Calculated properties

DFT-PBE gives LiHZnP2O7 [P-1] an average volume per atom of 10.7 Å³ per atom.
RPBE gives KHgCl3 [Pm-3m] (1 GPa) an average volume per atom of 31.0 Å³ per atom.
revTPSS predicts that TaVC [P3m1] has an average volume per atom of 12.3 Å³ per atom.
PET-OMat-S (machine-learned potential) gives Ta3FeS6 [P6322] (ε_[0001] = -1.5%, uniaxial) an average volume per atom of 16.5 Å³ per atom.
PET-OMat-S (machine-learned potential) predicts that Pt2Ge [Pnma] has an average volume per atom of 16.0 Å³ per atom.
PET-MAD-S 1.6 (machine-learned potential) predicts that Ba2FeI6 [Fm-3m] has an average volume per atom of 36.1 Å³ per atom.
SevenNet-l3i5 (machine-learned potential) predicts that AgInS2 [Pmn21] has an average volume per atom of 25.8 Å³ per atom. When AgInS2 (R-3m) is measured, the volume is 19.76 Å³/atom (diffraction).
DFT (LDA) predicts that CuSe [F-43m] has an average volume per atom of 19.0 Å³ per atom. Experiment gives CuSe (P63/mmc) a volume of 19.31 Å³/atom (diffraction).
vdW-DF-cx predicts that simple cubic Sb has an average volume per atom of 29.4 Å³ per atom. Experiment gives Sb (Pm-3m) a volume of 31.55 Å³/atom (diffraction).
PET-OMat-S (machine-learned potential) gives Cu2TlSe2 [I4/mmm] (ε_[100] = +3%, uniaxial) an average volume per atom of 21.7 Å³ per atom.
RPBE gives MgGeN2 [P21/c] an average volume per atom of 13.2 Å³ per atom.
DFT-PBEsol predicts that ScMg2TaS6 [Fm-3m] has an average volume per atom of 22.2 Å³ per atom.
DFT-PBE gives Sr4MgTi3O10 [I-4m2] an average volume per atom of 13.9 Å³ per atom.
DFT-PBEsol predicts that MgPbSSe [P3m1] has an average volume per atom of 30.1 Å³ per atom.
PET-OMAD-S (machine-learned potential) predicts that YRh3C [Pm-3m] (ε_[111] = +3%, uniaxial) has an average volume per atom of 14.1 Å³ per atom.
MACE-MPA-0 (machine-learned potential) gives ordered Sc0.5Al0.5N [I41/amd] an average volume per atom of 10.0 Å³ per atom.
DFT-PBE gives InSb [P4/mmm] an average volume per atom of 29.6 Å³ per atom. When InSb (F-43m) is measured, the volume is 34.12 Å³/atom (diffraction).
MACE-MPA-0 (machine-learned potential) gives YBi2 [Cmce] an average volume per atom of 30.7 Å³ per atom.
DFT-PBEsol predicts that NbMoN2 [Imm2] (biaxial ε_∥ = -1.5%, (001) plane) has an average volume per atom of 10.1 Å³ per atom.
DFT-PBEsol gives CuGaSSe [Pmm2] an average volume per atom of 19.8 Å³ per atom.
vdW-DF-cx predicts that Sr2CaWO6 [Fm-3m] (at 8 GPa) has an average volume per atom of 13.3 Å³ per atom. Experiment gives Sr2CaWO6 (P21/c) at ambient pressure a volume of 13.84 Å³/atom (293 K, diffraction).
DFT-PBEsol predicts that wurtzite CdS [P63mc] (-1% uniaxial strain along [11-20]) has an average volume per atom of 24.7 Å³ per atom. Experimentally, unstrained CdS (P63mc) has a volume of 25.12 Å³/atom (diffraction).
rev-vdW-DF2 gives PbTiTe3 [R3m] an average volume per atom of 30.2 Å³ per atom.
PET-OMAD-S (machine-learned potential) predicts that In2PAs [P-4m2] (at 0.5 GPa) has an average volume per atom of 26.6 Å³ per atom.
PET-OMAD-S (machine-learned potential) gives ScHf3 [P63/mmc] (ε_[0001] = +1.6%, uniaxial) an average volume per atom of 22.0 Å³ per atom.
DFT-PBEsol predicts that LuTa3O9 [P21/m] (biaxial ε_∥ = -2.25%, (100) plane) has an average volume per atom of 11.8 Å³ per atom.
rev-vdW-DF2 predicts that Ge2BiSb3Te8 [Pm] (biaxial ε_∥ = +1%, (001) plane) has an average volume per atom of 31.9 Å³ per atom.
DFT (r2SCAN) gives CuAlSSe [R3m] an average volume per atom of 20.2 Å³ per atom.
DFT-PBEsol gives Mn2AgAl [P4/mmm] (NM calculation) an average volume per atom of 12.8 Å³ per atom.
SevenNet-0 (machine-learned potential) predicts that MgCd2NiO4 [P3m1] has an average volume per atom of 14.6 Å³ per atom.
DFT-PBEsol predicts that Li3Cd [Fm-3m] has an average volume per atom of 17.7 Å³ per atom.
DFT-PBEsol predicts that ZrWGe2 [Pmmn] has an average volume per atom of 16.6 Å³ per atom.